anatase (TiO$_2$), -2% biaxial strain in the (100) plane by r²SCAN → hole mass (harmonic mean over directions) 1.442 m_e, energy relative to the unstrained cell 9.596 meV/atom, mean in-plane stress, positive in tension -7.103 GPa; vs experimental value: unstrained TiO2 (anatase, I41/amd): hole mass = 0.8 m_e
Li$_2$TaNbO$_6$ (R$\bar{3}$, No. 148), +1.5% biaxial strain in the (0001) plane by PBE0@PBE → calculated smallest direct gap 5.515 eV
Ta$_4$AlTe$_4$Se$_4$ (F$\bar{4}$3m, No. 216) by PBE → volume 25.7 Å³/atom
Cd$_3$Pr (R$\bar{3}$m, No. 166), -1% biaxial strain in the (0001) plane by LDA → net moment 0.00 μB/atom
Bi2Sb4Se3Te6, sheet, +4% biaxial strain in its plane by PBEsol → ionization energy 5.37 eV
HfZr4O10 (R-3m), at 15 GPa by r²SCAN+D3(BJ)-ATM → mean electron mass 0.86 m_e
CdHgSeTe (P3m1, No. 156) by Stillinger-Weber (force field) → volume 30.9 Å³/atom
HfSeO, sheet by PBEsol (remark: doubtful) → electron affinity 2.60 eV
Ga$_7$P$_4$Sb$_3$ (Cm, No. 8), Cm order with 57% unlike pairs by PET-OMAD-S+D3(BJ) (machine-learned potential) → energy of formation -0.21 eV/atom
Ni$_2$InSb (Immm, No. 71) by rSCAN (remark: doubtful: it includes the strain energy of another functional's geometry) → energy of formation 0.09 eV/atom
realgar (AsS), +3.6% shear strain between [010] and [001] by PBE0@PBE → calculated smallest direct gap 3.195 eV
forsterite (Mg$_2$SiO$_4$) by r²SCAN → lattice constant a 10.16 Å, lattice constant b 5.962 Å, lattice constant c 4.748 Å, density 3.249 g/cm³, mean distance to the nearest neighbour 1.754 Å, shortest distance from Si to its first shell of neighbours 1.617 Å; vs experimental value: a = 10.192, b = 5.978, c = 4.752 Å (diffraction, on the paper's own axes), density = 3.2 g/cm³ (forsterite, specific gravity)
BiSb$_3$Se$_6$ (R3m, No. 160), +2.25% shear strain between [1-100] and [0001] by r²SCAN+D3(BJ) → energy relative to the unstrained cell 0.910 meV/atom, shear stress 0.485 GPa
Hf (Fm-3m) by PBE → density 13.20 g/cm³, mean distance to the nearest neighbour 3.167 Å, lattice constant a 4.479 Å, shortest distance from Hf to another atom 3.167 Å; vs experimental value: Hf (α, hexagonal, P63/mmc): density = 13.31 g/cm³ (293 K)
YSi2 (P6/mmm), +3% biaxial strain in the (0001) plane by LDA → lowest optical phonon at the zone centre (negative if imaginary) 149.3 cm⁻¹
KGaSiO$_4$ (P6$_3$, No. 173) by PBEsol → volume 14.8 Å³/atom
kochkarite (PbBi$_4$Te$_7$) (P$\bar{3}$m1, No. 164), -1.5% biaxial strain in the (0001) plane by GFN1-xTB (tight binding) → energy relative to the unstrained cell 2.101 meV/atom, mean in-plane stress, positive in tension -0.751 GPa
Cu6Al5 (C2/c) by r²SCAN → density of states within about 0.4 eV of the Fermi level 0.324 states/eV per atom
ordered MoSe$_{1.5}$Te$_{0.5}$ (P3m1, No. 156), P3m1 order with 24% unlike pairs by HSE06@PBE → calculated band gap 1.00 eV; vs experimental value: MoSe1.5Te0.5 (alloy, P63/mmc): optical gap = 1.42 eV (1 layer, photoluminescence peak)
Pd4Ni3 (R-3m), spins ferromagnetic by PBEsol → volume 13.0 Å³/atom
Ba$_5$Ge$_3$H (I4/mcm, No. 140) by PBE+D3(BJ) (remark: doubtful) → density of states within about 0.4 eV of the Fermi level 0.470 states/eV per atom
GeO, sheet by HSE06 → calculated smallest direct gap 3.601 eV
AgInSTe (I2$_1$2$_1$2$_1$, No. 24), -1.5% uniaxial strain along [010] by PBE+D3 → energy relative to the unstrained cell 0.506 meV/atom, uniaxial stress, positive in tension -0.378 GPa
MnFeCo$_2$ (Imm2, No. 44), +2.4% biaxial strain in the (001) plane, other dimensions held by PBEsol → mean distance to the nearest neighbour 2.438 Å, shortest distance from Fe to its first shell of neighbours 2.421 Å, longest distance from Fe to its first shell of neighbours 2.885 Å